r2SCAN+D3(BJ) gives Sc$_{2}$GeCl$_{2}$ (R$\bar{3}$m) a V/N of 22.3 Å³/atom.

Hartree-Fock gives FrLi$_{3}$S$_{2}$ (francium lithium sulfide) (P$\bar{3}$m1) a V/N of 38.8 Å³/atom.

r²SCAN predicts that Cu$_{4}$Sn intermetallic (R$\bar{3}$m) has a V/N of 14.6 Å³/atom.

HSE gives HfZrMo$_{2}$O$_{10}$ (hafnium zirconium molybdenum oxide) (P$\bar{1}$) a V/N of 17.3 Å³/atom.

r²SCAN predicts that KLaHf$_{2}$O$_{6}$ (potassium lanthanum hafnium oxide) (P4/mmm) has a V/N of 13.7 Å³/atom.

GGA-PBEsol gives Ni$_{2}$OCl$_{2}$ (I4$_{1}$/amd) a V/N of 16.0 Å³/atom.

GGA-PBEsol predicts that Mn$_{5}$Ru intermetallic (Amm2) has a V/N of 10.9 Å³/atom.

MACE-MPA-0 (machine-learned potential) gives SrSbS4 (P-1) (remark: doubtful: it relaxed to a cell whose proportions differ from the given one's by over 8%) a V/N of 26.9 Å³/atom.

r²SCAN gives Hg$_{3}$Mg$_{2}$SSe$_{4}$ (R3m) a V/N of 27.6 Å³/atom.

rev-vdW-DF2 gives MgCd$_{2}$ZnO$_{4}$ (magnesium cadmium zinc oxide) (Pmm2) a V/N of 12.9 Å³/atom.

GGA-PBEsol predicts that Fe$_{2}$Pt$_{7}$ intermetallic (P$\bar{3}$1m) has a V/N of 14.4 Å³/atom.

MACE-MPA-0+D3(BJ) (machine-learned potential) predicts that C$_{7}$H$_{8}$O (P2$_{1}$) has a V/N of 9.5 Å³/atom. When C7H8O (P21) is measured, the volume is 9.56 Å³/atom (210 K, diffraction).

r2SCAN+D3(BJ) gives C$_{4}$H$_{16}$B$_{5}$NO$_{11}$ (P1) (+0.75% equibiaxial strain in (001)) (remark: doubtful: the cell isn't fully relaxed) a V/N of 9.2 Å³/atom. As measured, unstrained C4H16B5NO11 (P1) has a volume of 9.50 Å³/atom (120 K, diffraction).

PET-OMat-S+D3(BJ) (machine-learned potential) gives C$_{10}$H$_{8}$N$_{6}$ (P2$_{1}$) (at a pressure of 1.5 GPa) (remark: doubtful: it relaxed to a cell whose proportions differ from the given one's by over 8%) a V/N of 9.6 Å³/atom. When C10H8N6 (P21) at ambient pressure is measured, the volume is 10.59 Å³/atom (172 K, diffraction).

GGA-PBEsol gives Cu$_{2}$ZnZrS$_{4}$ (copper zinc zirconium sulfide) (Pmn2$_{1}$) a V/N of 19.4 Å³/atom.

HSE gives Li$_{2}$BaGeS$_{4}$ (I$\bar{4}$2m) a V/N of 22.5 Å³/atom.

r²SCAN predicts that Sc$_{4}$CoPd$_{2}$Zn intermetallic (R$\bar{3}$m) has a V/N of 17.3 Å³/atom.

PET-OMat-S (machine-learned potential) gives hcp gold a V/N of 18.0 Å³/atom. In experiments on it, the volume is 17.77 Å³/atom (diffraction).

GGA-PBEsol gives Lu2GeTe (I-42d) a V/N of 34.5 Å³/atom.

GGA-PBEsol predicts that MgCaSrPAs (Cmc2$_{1}$) (+2.4% equibiaxial strain in (100)) has a V/N of 26.2 Å³/atom.

GGA-PBEsol gives MnPd$_{6}$In intermetallic (Cmmm) a V/N of 15.0 Å³/atom.

SevenNet-0 (machine-learned potential) predicts that bismuth orthoniobate (P2/c) has a V/N of 14.0 Å³/atom. When BiNbO4 (P-1) is measured, the volume is 13.55 Å³/atom (diffraction).

SevenNet-l3i5 (machine-learned potential) predicts that SrMnSb (P4/nmm) (at 4.5 GPa) has a V/N of 23.9 Å³/atom.

r2SCAN+D3(BJ) predicts that C14H12Cl6Si2 (P-1) (at 0.5 GPa) has a V/N of 12.6 Å³/atom. Measurements on C14H12Cl6Si2 (P-1) at ambient pressure find a volume of 13.78 Å³/atom (293 K, diffraction).